First-principles data

When a (11-20)-oriented surface of FrK2H3 (P-3m1, no. 164) (8.3 Å film) is calculated with DFT (PBEsol), the E_vac − E_VBM is 3.2 eV.
Measurements on Hf2SSe3 (alloy, P-3m1) find a band gap of 1.35 eV (300 K, optical absorption edge). When Hf2SSe3 (P3m1, no. 156) is calculated with r²SCAN+D3(BJ), the theoretical largest energy gap near the Fermi level is 0.784 eV and the theoretical HOMO-LUMO energy gap ΔEHL is 0.784 eV.
When a neutral Ga antisite on the Te site (Ga_Te) in ZnInGaSe3Te (P1, no. 1) (35-atom cell, from the pure elements) is calculated with r2SCAN meta-GGA, the formation enthalpy is 2.3 eV.
We ran SevenNet-0 (machine-learned potential) on a substitutional O impurity at the C site (O_C) in YRhBC (P4/nmm, no. 129) (1 in 8) and found that its substitution energy E_sub is -3.9 eV.
We ran DFT (PBEsol) on TbPtP (P-6m2) and found that its cell volume per atom is 18 Å³ per atom.
We ran OFR2 on AgAl (P4/mmm, no. 123) and found that its DOS within ~0.2 eV of EF is 0.343 states/eV per atom.
When a sheet of Zr2Se3Te (Cc) (1 layer) is calculated with rVV10, the theoretical minimum direct energy gap is 0.219 eV.
When a substitutional Mn impurity at the Cu site (Mn_Cu) in RhPtCuAl (F-43m, no. 216) (1 in 8) is calculated with DFT (PBEsol), the DOS within ~0.4 eV of EF is 0.388 states/eV per atom, the spin polarization around the Fermi energy is 4.94 %, the net μ_spin per cell is 4.575 Bohr magnetons and the maximum atom-resolved spin moment is 3.644 Bohr magnetons.
We ran MS-PBEl on a neutral Ni antisite on the Pt site (Ni_Pt) in Co2PtNi (I4/mmm, no. 139) (36-atom cell) and found that its DOS within ~0.4 eV of EF is 0.816 states/eV per atom, its spin polarization around the Fermi energy is -56.85 %, its net μ_spin per cell is 43.41 Bohr magnetons and its maximum atom-resolved spin moment is 1.980 Bohr magnetons.
We ran r²SCAN+D3(BJ)-ATM on Sn3SiGe4C8 (Fmm2, no. 42) (remark: doubtful: it includes the strain energy of another functional's geometry) and found that its alloy formation enthalpy from the P-4m2 parent compounds SiGeC2 and SnGeC2 is 6.979 meV per atom.
We ran r²SCAN+D3(BJ) on a sheet of PbZnTe2 (P3m1, no. 156) (2 layers) (remark: doubtful) and found that its conduction band minimum below the vacuum level is 4.1 eV.
When a substitutional Ir impurity at the Co site (Ir_Co) in CoNi (I41/amd, no. 141) (1 in 16) is calculated with DFT (PBEsol), the substitution energy E_sub is 0.2 eV.
In the lab, CaF2 (Fm-3m) shows a band gap of 12.0 eV. We ran TM on cubic calcium difluoride and found that its theoretical largest energy gap near the Fermi level is 6.912 eV and its theoretical HOMO-LUMO energy gap ΔEHL is 6.912 eV.
We ran r2SCAN meta-GGA on a substitutional F impurity at the O site (F_O) (site 1 of 2) in Ba2Ir3O9 (I23, no. 197) (1 in 18) and found that its lattice parameter a is 9.448 Å, its average bond length at the dopant site (2 nearest neighbors) is 2.184 Å and its volume change per atom is -0.124 %.
When Li3MgRh4Zn4 (Cm, no. 8) is calculated with PET-MAD-S 1.6 (machine-learned potential), the cell volume per atom is 13 Å³ per atom.
We ran HSE06 hybrid DFT on a (11-20)-oriented surface of Fe2CoNi (R3m, no. 160) (3.7 Å film) and found that its DOS within ~0.2 eV of EF is 0.153 states/eV per atom, its spin polarization around the Fermi energy is 27.56 % and its maximum atom-resolved spin moment is 3.271 Bohr magnetons.
We ran HSEsol on a (100)-oriented surface of Sr2Au2Al (Fdd2, no. 43) (5.4 Å film) and found that its work function is 2.9 eV.
When a neutral Li vacancy in LiScPb2O6 (R3) (40-atom cell, from the pure elements) is calculated with DFT (PBEsol), the formation enthalpy is 5.5 eV.
We ran PET-OMat-S (machine-learned potential) on a (101)-oriented surface of Sc3ZrPd2 (P4/mmm, no. 123) (12.6 Å film) and found that its γ_surf is 1.4 J m-2.
When Ti3Ni2Si4 (C2/m, no. 12) is calculated with r2SCAN meta-GGA, the shortest nearest-neighbor distance is 2.175 Å.
We ran r²SCAN+SOC on a neutral Pt antisite on the Pd site (Pt_Pd) in Y3PtPd2Sn3 (P31m, no. 157) (27-atom cell, from the pure elements) (remark: doubtful: it includes the strain energy of another functional's geometry) and found that its formation enthalpy is -0.6 eV.
Experimentally, MgS (Fm-3m) has a density of 2.68 g/cm³ (pycnometry). When wurtzite MgS (P63mc) is calculated with HSE06 hybrid DFT, the lattice parameter a is 4.027 Å, the lattice constant c is 6.448 Å, the theoretical density is 2.067 g/cc, the average nearest-neighbor distance ⟨dNN⟩ is 2.449 Å and the shortest nearest-neighbor distance is 2.449 Å.
We ran r²SCAN+rVV10 on a substitutional Mn impurity at the Nb site (Mn_Nb) in M-fergusonite lutetium orthoniobate (12.5% Mn) and found that its theoretical largest energy gap near the Fermi level is 1.659 eV and its theoretical HOMO-LUMO energy gap ΔEHL is 1.659 eV.
We ran SOGGA on a neutral Se-on-Pd antisite in Ba4PdSeI2 (P2/m) (32-atom cell) and found that its DOS within ~0.4 eV of EF is 0.680 states/eV per atom.
We ran HSE12s on the (010) surface of CaIrO4 (P21/c) (5.1 Å film) and found that its E_vac − E_VBM is 6.9 eV.
We ran DFT (PBEsol) on a neutral vacant Au site (Va_Au) (10-fold site) in Ca3Au8Sn3 (P-1, no. 2) (28-atom cell, from the pure elements) and found that its formation enthalpy is 0.7 eV.
When the (100) surface of SrB2C2 (P4/mbm) (8.1 Å film) is calculated with DFT (PBEsol), the E_vac − E_VBM is 4.3 eV.
When a neutral vacant Pd site (Va_Pd) (8-fold site) in Pd3Te4 (C2/m, no. 12) (28-atom cell, Pd-rich) is calculated with PET-OMat-S (machine-learned potential), the formation enthalpy is 0.6 eV.
We ran HSE06 hybrid DFT on Cu substituting for Mg (next to 4 Se) in Mg2Zn3SSe4 (Imm2) (1 in 10) and found that its lattice parameter a is 4.018 Å, its lattice parameter b is 4.055 Å, its lattice constant c is 28.85 Å, its average bond length at the dopant site (4 nearest neighbors) is 2.436 Å and its volume change per atom is -0.786 %.
We ran SevenNet-0 (machine-learned potential) on VGaO3 (P63/mmc, no. 194) (remark: doubtful: the cell is unstable against strain in DFT) and found that its Voigt–Reuss–Hill shear modulus is 42.26 GPa, its VRH Young's modulus is 117.4 GPa, its elastic tensor component C11 is 225.6 GPa, its elastic tensor component C12 is 177.7 GPa, its elastic tensor component C13 is 122.6 GPa and its elastic tensor component C33 is 283.5 GPa.
When Ti4Ni3PtGe4 (P-43m, no. 215) is calculated with r²SCAN+rVV10, the alloy formation enthalpy from the F-43m parent compounds TiPtGe and TiNiGe is 19.08 meV per atom.
When a substitutional Ru impurity at the Fe site (Ru_Fe) (next to 4 Cr and 4 Fe) in VCrFe2 (F-43m, no. 216) (25% Ru) is calculated with WC, the DOS within ~0.4 eV of EF is 1.063 states/eV per atom, the spin polarization around the Fermi energy is 12.42 %, the net μ_spin per cell is 5.401 Bohr magnetons and the maximum atom-resolved spin moment is 2.047 Bohr magnetons.